First-principles data

With HSE06@PBE, we obtain for MgZnSi2O6 (C2/c) a theoretical minimum direct energy gap of 6.049 eV.

With HSE, we obtain for LuCsS$_{2}$ (P6$_{3}$/mmc) (+3% biaxial strain in (0001), no Poisson relaxation) a theoretical minimum direct energy gap of 3.906 eV.

With GW (G0W0 from PBE), we obtain for TiSiO4 (Cmmm) (on the lattice of GeSiO4) a theoretical minimum direct energy gap of 2.997 eV.

With HSE06@PBE, we obtain for BiGaO3 (C2/m) a theoretical minimum direct energy gap of 2.781 eV.

When CdS (F-43m) is measured, the band gap is 2.42 eV (sphalerite, 298 K). With PBE0, we obtain for hawleyite (cadmium sulfide) a theoretical minimum direct energy gap of 2.615 eV.

Calculations on Ga$_{3}$P$_{2}$N (Cc) (under uniaxial strain of +2% in the [100] direction) with GGA-PBEsol yield a theoretical minimum direct energy gap of 0.940 eV.

With GGA-PBE, we obtain for Ga4SeS3 (Pm) (remark: doubtful: it relaxed to a cell whose proportions differ from the given one's by over 8%) a theoretical minimum direct energy gap of 1.619 eV.

With GLLB-SC, we obtain for ZnMg$_{2}$O$_{3}$ (P$\bar{3}$m1) (-3% strain along [0001], no Poisson relaxation) a theoretical minimum direct energy gap of 6.031 eV.

Measurements on unstrained SrTe (Fm-3m) find a smallest direct gap of 3.6 eV (optical spectroscopy). Calculations on rock-salt strontium telluride (under uniaxial strain of +1% in the [111] direction) with PBE0@PBE yield a theoretical minimum direct energy gap of 4.013 eV.

In the lab, GaAs (sphalerite, F-43m) shows a band gap of 1.42 eV (298 K). Calculations on wurtzite gallium arsenide with HSE yield a theoretical minimum direct energy gap of 1.283 eV.

With GW (G0W0 from PBEsol), we obtain for WCu$_{2}$S$_{2}$Se$_{2}$ (Fmm2) (external pressure of 6 GPa) a theoretical minimum direct energy gap of 1.723 eV.

Calculations on ordered BaZr$_{0.5}$Ti$_{0.5}$O$_{3}$ (Fm$\bar{3}$m) (under uniaxial strain of +1.5% in the [110] direction) with r²SCAN yield a theoretical minimum direct energy gap of 2.731 eV.

With GFN1-xTB (tight binding), we obtain for ordered Zr$_{0.5}$Ti$_{0.5}$S$_{2}$ (P4/nbm) (relaxed from Pban) (remark: doubtful: the gap is so narrow that the bands may be crossed or inverted) a theoretical minimum direct energy gap of 0.106 eV.

Measurements on unstrained InP (zinc blende, F-43m) find a band gap of 1.34 eV (300 K). With GW (G0W0 from PBE), we obtain for indium phosphide (under uniaxial strain of -1% in the [111] direction) a theoretical minimum direct energy gap of 1.254 eV.

Calculations on a 2D sheet of gallium(II) sulfide with HSE06@PBE yield a theoretical minimum direct energy gap of 3.731 eV.

With HSE06@PBE, we obtain for LiPSe$_{2}$ (Cc) a theoretical minimum direct energy gap of 1.504 eV.

Calculations on Sr$_{2}$SbNbO$_{6}$ (Pmm2) with HSE yield a theoretical minimum direct energy gap of 1.911 eV.

Calculations on SnSi3O8 (R3m) with PBE+D3(BJ) yield a theoretical minimum direct energy gap of 3.233 eV.

With PBE0@PBE, we obtain for hexagonal RbMgF3 (P63/mmc) (+2.4% biaxial strain in the (0001) plane) a theoretical minimum direct energy gap of 9.770 eV.

Calculations on TiSi$_{3}$C$_{4}$ (R3m) with GGA-PBEsol yield a theoretical minimum direct energy gap of 1.544 eV.

Experimentally, Sb2S3 (Pnma) has a smallest direct gap of 1.72 eV (single crystal, optical absorption). Calculations on antimony trisulfide (C2/m) with PBE+D3 yield a theoretical minimum direct energy gap of 0.756 eV.

With GGA-PBEsol, we obtain for MgAl2SnO6 (R32) (at 8 GPa) a theoretical minimum direct energy gap of 1.706 eV.

With GGA-PBEsol, we obtain for a 2D sheet of PtSnSSe$_{3}$ a theoretical minimum direct energy gap of 1.020 eV.

Calculations on hafnium germanate (Cmmm) (biaxial ε$_{∥}$ = +2%, (001) plane) with GW (G0W0 from PBE) yield a theoretical minimum direct energy gap of 3.413 eV.